compound  symmetry  case  functional  remark  result  observed
PtPdSi₂  Pmn2₁, no. 31  -  RPBE  doubtful: it includes the strain energy of another functional's geometry  E_f -0.55 eV/atom  -
L12 LaPb₃  -  -  RPBE  doubtful  average Fermi velocity 4.896 10⁵ m/s  -
PdZnPb₈  C222, no. 21  +2.4% biaxial strain in (010), no Poisson relaxation  PET-OMAD-S (machine-learned potential)  -  energy relative to the unstrained structure 7.880 meV atom⁻¹; mean in-plane stress (negative in compression) 1.765 GPa  -
TaNb2N3  P-3m1  -  PBEsol  -  density of electronic states g(E) within roughly 0.2 eV on either side of the Fermi level 0.450 states/eV per atom  -
C2Si  P3m1  -3.6% biaxial strain in the (0001) plane  CHGNet 0.3.0 (machine-learned potential)  -  energy relative to the unstrained structure 34.18 meV atom⁻¹; mean in-plane stress (negative in compression) -19.11 GPa  -
Co₂PtNi₂  R3m, no. 160  (0001)-plane biaxial strain: +2.4%  EAM (force field)  -  energy relative to the unstrained structure 12.33 meV atom⁻¹; mean in-plane stress (negative in compression) 6.587 GPa  -
PbZrO3  Amm2  at 1.5 GPa  PBEsol  -  maximum first-shell Zr–neighbour separation r_max 2.193 Å; ΔV/V_0 -1.082 %  -
YSeH  P-6m2  +1.5% biaxial strain in the (0001) plane  PBE  -  harmonic mean of the directional hole effective masses 0.210 mₑ; energy relative to the unstrained structure 4.496 meV atom⁻¹; mean in-plane stress (negative in compression) 2.866 GPa  -
Mg₂ZnO₃  P-6m2, no. 187  -1.2% [1-100] uniaxial strain  HSE06@PBE  -  calculated direct band gap 4.012 eV  -
LuGaPAs  Pmm2, no. 25  (010)-plane biaxial strain: -0.8%  PBEsol  without LO-TO splitting  highest-frequency Γ mode without LO–TO splitting 315 cm-1  -
ZrWN  P4/nmm, no. 129  -  WC  -  V/N 14.3 Å^3/atom  -
Zn₃SeTe₂  P3m1, no. 156  (0001)-plane biaxial strain: -1%  Stillinger-Weber (force field)  -  energy relative to the unstrained structure 2.270 meV atom⁻¹; mean in-plane stress (negative in compression) -1.440 GPa  -
CSi₃  P3m1, no. 156  uniaxially strained by +1% along [0001], zero transverse strain  Tersoff (force field)  -  energy relative to the unstrained structure 1.399 meV atom⁻¹; uniaxial stress (tension positive) 3.074 GPa  -
CdCuAl₂  P-3m1, no. 164  -  PBE  -  calculated band-gap energy 0.00 eV  -
KLiS₂  P3m1, no. 156  -  PBE  -  D_calc 1.840 g/cm3; mean nearest-neighbour distance 2.563 Å; cell length a 4.513 Å; c 22.55 Å; mean distance d_avg of the 6 nearest atoms from the K site 3.124 Å  -
wurtzite AlN  P63mc  -  PBEsol  -  compression modulus 202 GPa  bulk modulus 207.9 GPa (wurtzite)
SrSi₂Ge  P4/mmm, no. 123  pressure: 0.5 GPa  revPBE  doubtful  density of electronic states g(E) within roughly 0.2 eV on either side of the Fermi level 0.277 states/eV per atom; average Fermi velocity 6.175 10⁵ m/s  -
chalcopyrite CuGaTe₂  -  lattice parameters set to CuAlTe₂ values  PBEsol  -  arithmetic mean of the Voigt and Reuss shear moduli 26.79 GPa; isotropic Young's modulus in the Voigt–Reuss–Hill (VRH) scheme 69.23 GPa; elastic stiffness constant C11 78.97 GPa; elastic stiffness constant C12 44.19 GPa; elastic stiffness constant C13 43.94 GPa  unstrained CuGaTe2 (chalcopyrite, I-42d): Young's modulus 60.4 GPa (ultrasound)
NiFe  Pm-3m, no. 221  -  r²SCAN  -  V/N 11.4 Å^3/atom  NiFe (P4/mmm): volume 11.49 Å³/atom (diffraction)
W3ReO12  P4/mmm  -  LAK  doubtful  density of electronic states g(E) within roughly 0.4 eV on either side of the Fermi level 0.121 states/eV per atom  -
Fe₂CoPt  Pmmm, no. 47  -  PET-OMat-S (machine-learned potential)  doubtful: it relaxed to a cell whose proportions differ from the given one's by over 8%  E_f -0.10 eV/atom  -
ZnGeTe₂  P4/mmm, no. 123  -  PBEsol  -  density of electronic states g(E) within roughly 0.2 eV on either side of the Fermi level 0.248 states/eV per atom; average Fermi velocity 6.331 10⁵ m/s  -
Sc₄InB₂N₇  Cm, no. 8  (001)-plane biaxial strain: -1%  PBE  -  m_e* 0.60 mₑ  -
Na₂TaNbO₆  R3, no. 146  (0001)-plane biaxial strain: -1%  SevenNet-l3i5 (machine-learned potential)  -  energy relative to the unstrained structure 2.282 meV atom⁻¹; mean in-plane stress (negative in compression) -2.747 GPa  -
ZnI₂O₆  P2₁, no. 4  (001)-plane biaxial strain: +0.75%  PBE0@PBE  -  calculated band-gap energy 5.51 eV  unstrained ZnI2O6 (P21): optical gap 3.9 eV (at room temperature, by optical absorption)
Sn3SSe2  Cmmm  +2.4% shear strain between [100] and [001]  PBEsol  -  energy relative to the unstrained structure 0.835 meV atom⁻¹; shearing stress 0.435 GPa  -
FeCo₂PdNi₄  P-4m2, no. 115  -  MACE-MPA-0 (machine-learned potential)  -  elastic stiffness constant C44 126.4 GPa; polycrystalline Poisson's ratio ν (Hill average) 0.289; longitudinal sound velocity v_l (polycrystalline) 5.938 km s⁻¹; S-wave velocity of the polycrystalline material 3.234 km s⁻¹; Debye temperature (elastic) 472.9 K  -
InAl₄P₂As₃  R3m, no. 160  +2% [0001] uniaxial strain  PBEsol  -  V/N 23.1 Å^3/atom  -
γ-GaSe  R3m, no. 160  (0001)-plane biaxial strain: -2%  HSE06@PBE  -  calculated direct band gap 2.251 eV  unstrained GaSe (R3m): band gap 2.0 eV
SiO₂  I4₁/amd, no. 141  -  PBEsol  -  energy relative to the P41212 phase 126.5 meV atom⁻¹  -
TiWSi₄  F222, no. 22  -  PW91  -  E_f -0.40 eV/atom  -
ZrWN2  P-3m1  -  PBEsol  -  V/N 10.9 Å^3/atom  -